{"formula": "LaAu2AgGa2", "sg": "P-3m1", "xc": "DFT-HSE06", "theoretical band gap [eV]": 0.00}
{"formula": "Ir5Pt3", "sg": "P4/mmm", "case": "at p = 7.5 GPa", "xc": "DFT-PBEsol", "lowest optical phonon at the zone centre (negative if imaginary) [cm⁻¹]": 54.56}
{"formula": "ScSF", "sg": "Pnma", "xc": "DFT-PBEsol", "remark": "without LO-TO splitting", "top optical phonon [cm-1]": 393}
{"formula": "PbTaF6", "sg": "R-3", "xc": "DFT-PBEsol", "energy of formation [eV/atom]": -2.74}
{"formula": "yttrium platinum antimonide (YPtSb)", "sg": "F-43m", "experimental value": "volume = 23.05 Å³/atom (diffraction)", "xc": "optB88-vdW", "volume [Å³/atom]": 24.5}
{"formula": "ordered AlP0.25As0.75", "sg": "P3m1", "xc": "DFT-PBEsol", "bulk modulus [GPa]": 76}
{"formula": "Ti6PdSn", "sg": "Pm-3", "xc": "PET-OMAD-S (machine-learned potential)", "remark": "without LO-TO splitting", "top optical phonon [cm-1]": 274}
{"formula": "K2NaSc3Se6", "sg": "Cm", "xc": "DFT (LDA)", "volume [Å³/atom]": 23.8}
{"formula": "CsRb2RhF6", "sg": "R-3", "xc": "DFT (LDA)", "elastic Debye temperature [K]": 144.2}
{"formula": "MgScAu2", "sg": "P4/mmm", "xc": "DFT-HSE06", "remark": "doubtful: it includes the strain energy of another functional's geometry", "energy of formation [eV/atom]": -0.73}
{"formula": "ordered Hf0.5Zr0.5Cu", "sg": "P4mm", "xc": "MS-B86bl", "density of states within about 0.2 eV of the Fermi level [states/eV per atom]": 0.555, "mean Fermi velocity [10⁵ m/s]": 4.954}
{"formula": "Ga3AsSb2", "sg": "P3m1", "xc": "DFT-r2SCAN", "density [g/cm³]": 5.443, "mean distance to the nearest neighbour [Å]": 2.553, "lattice constant a [Å]": 4.234, "lattice constant c [Å]": 10.37, "mean distance from the Ga site to its 4 nearest neighbours [Å]": 2.593}
{"formula": "BaPb3S4", "sg": "Cmmm", "xc": "HLE17", "theoretical smallest direct gap [eV]": 1.729}
{"formula": "MgNbVO2F8", "sg": "Cm", "xc": "SCAN+rVV10", "energy of formation [eV/atom]": -3.26}
{"formula": "TaW3", "sg": "Cmcm", "xc": "optB88-vdW", "volume [Å³/atom]": 16.6}
{"formula": "ordered Ge0.5Si0.5SSe", "sg": "C2", "xc": "DFT-HSE06", "theoretical band gap [eV]": 2.86}